formula; symmetry; case; method; remark; result; measured
MoSTe; P-3m1; Re substituting for Mo (next to 6 Te), 8.33% Re; DFT (LDA); doubtful; "net spin moment of the cell 0.002 μB; largest spin moment on one atom 0.001 μB"; -
PbCdTe2; R-3m; (11-20) surface, 8.8 Å film; DFT (LDA); -; ionization potential 4.9 eV; -
V-Mn-Fe compound V₂MnFe; P4/mmm, #123; (110) slab, film 4.0 angstroms in thickness; DFT-r2SCAN; doubtful; density of states within about 0.2 eV of the Fermi level 0.906 states/eV per atom; -
ordered Sn₀.₅Ge₀.₂₅Si₀.₂₅; R3m, #160; -; DFT-PBEsol; -; formation energy 0.1 eV per atom; -
zabuyelite (Li₂CO₃); C2/c, #15; -; DFT-PBE; doubtful: it includes the strain energy of another functional's geometry; formation energy -1.9 eV per atom; formation enthalpy -289.7 kcal/mol (298 K)
phenacite-type Ge₃N₄; -; Sb_Ge center, substitution level 1/12; DFT-r2SCAN; -; "lattice constant a 8.112 Å; lattice constant c 3.133 Å; mean distance from the doped site to its 4 nearest neighbours 2.043 Å; change in volume per atom 2.962 %"; -
ordered In₀.₂₅Al₀.₇₅; Pmmm, #47; (110) slab, film 7.2 angstroms in thickness; DFT (LDA); -; work function 4.2 eV; -
α-PbO; P4/nmm, #129; sheet, N = 2 layers; rev-vdW-DF2; -; electron affinity 2.5 eV; -
ordered W₀.₅Mo₀.₅S₂; Cm, #8; -; DFT-PBE; -; hole mass (harmonic mean over directions) 0.693 m_e; -
HoScSb₂ (holmium scandium antimonide); R3̄m, #166; (112̄0) slab, film 4.2 angstroms in thickness; DFT-PBEsol; -; "mean distance to the nearest neighbour 2.881 Å; distance between the film's outermost nuclei 2.653 Å; shortest distance between two atoms 2.838 Å"; -
Ti-Pt compound TiPt₈; I4/mmm, #139; (001) slab, film 7.9 angstroms in thickness; DFT-PBE; -; "mean distance to the nearest neighbour 2.684 Å; distance between the film's outermost nuclei 5.861 Å; shortest distance between two atoms 2.631 Å"; -
In₃P₂Sb; I4̄m2, #119; (100) slab, film 8.8 angstroms in thickness; DFT-PBEsol; doubtful: it includes the strain energy of another functional's geometry; surface energy 0.5 J/m²; -
HgCd₂S₂Te; P3m1, #156; -; Stillinger-Weber (force field); -; bulk modulus 53 GPa; -
ScLuO₃ (scandium lutetium oxide); -; (001) film, ca. 12 Å thick, in the ordered crystal's own setting, outermost O sites occupied by Se; DFT-PBE; -; electron affinity 4.4 eV; -
Zr2S3Se; P-3m1; -; PBE0@PBE; -; "calculated widest gap near the Fermi level 1.928 eV; calculated gap between filled and empty levels 1.928 eV"; -
Au-Ag compound AuAg₃; P6₃/mmc, #194; (0001) slab, film 7.1 angstroms in thickness; DFT (LDA); -; work function 5.1 eV; -
body-centered cubic Mo; -; (111) slab, film 5.4 angstroms in thickness; DFT-PBEsol; -; "mean distance to the nearest neighbour 2.508 Å; distance between the film's outermost nuclei 3.937 Å; shortest distance between two atoms 2.483 Å"; -
NbSe₂ (niobium selenide); P6₃/mmc, #194; sheet, N = 2 layers; optB88-vdW; -; density of states within about 0.2 eV of the Fermi level 0.873 states/eV per atom; -
Ti-Au compound TiAu₂; I4/mmm, #139; (100) slab, film 8.5 angstroms in thickness; DFT-PBEsol; -; calculated band gap 0.0 eV; -
Hf₂TiS₆ (hafnium titanium sulfide); C2/m, #12; sheet, N = 2 layers; optB86b-vdW; -; calculated band gap 0.5 eV; -
MgO (magnesium oxide); Fm3̄m, #225; (110) slab, film 6.0 angstroms in thickness; MACE-MPA-0 (machine-learned potential); -; surface energy 2.0 J/m²; MgO (Fm-3m): surface energy 1.2 J/m² (298 K)
AlGaNAs; P3m1, #156; (112̄0) slab, film 7.1 angstroms in thickness; DFT (LDA); -; ionization potential 5.0 eV; -
TiSiC₂; P3m1, #156; As_C center (next to 1 Si and 3 Ti), -1.5% biaxial strain in the (0001) plane (indexed on the ordered cell), 1 in 16; DFT-PBEsol; -; substitution energy 2.1 eV; -
Fe-Pt-Pd compound Fe₂PtPd; Pmmm, #47; (110) slab, film 8.7 angstroms in thickness; WC; -; "density of states within about 0.2 eV of the Fermi level 0.876 states/eV per atom; spin polarisation near the Fermi level -61.62 %; largest spin moment on one atom 3.094 μB"; -
Mg-Au-Al compound MgAu₂Al; P6₃/mmc, #194; (101̄0) slab, film 7.6 angstroms in thickness; DFT-PBE; -; work function 4.3 eV; -
rutile-type WO₂; -; -; DFT-PBEsol; -; volume 11 Å³ per atom; WO2 (P21/c): volume 11.09 Å³/atom (diffraction)
NiAs-type CrTe; P63/mmc; (10-10) surface, 10.5 Å film; DFT (LDA); -; work function 4.7 eV; -
rutile-type SiO₂; -; (100) slab, film 10.5 angstroms in thickness; HSEsol; -; calculated smallest direct gap 6.482 eV; bulk SiO2 (P42/mnm): optical gap 8.75 eV (single crystal, 290 K, optical absorption threshold)
hexagonal GaN; -; (101̄0) slab, film 11.0 angstroms in thickness; PBEsol+D3(BJ); -; ionization potential 5.8 eV; "GaN (P63mc): ionisation energy 7.5 eV (p-type; sum of electron affinity and band gap)"
InGa₃Al₂N₆ (indium gallium aluminum nitride); P4̄m2, #115; Pb_In center, substitution level 1/4; DFT-PBEsol; -; substitution energy 2.4 eV; -
W₂AlSi₃ (tungsten aluminum silicide); P4mm, #99; -; DFT-PBE; -; "lattice constant a 3.230 Å; lattice constant c 8.097 Å; density 9.413 g/cm³; mean distance to the nearest neighbour 2.624 Å; shortest distance between two atoms 2.597 Å"; -
GaScO₃ (gallium scandium oxide); C2/m, #12; (100) slab, film 12.7 angstroms in thickness; DFT-HSE06; -; calculated band gap 5.1 eV; -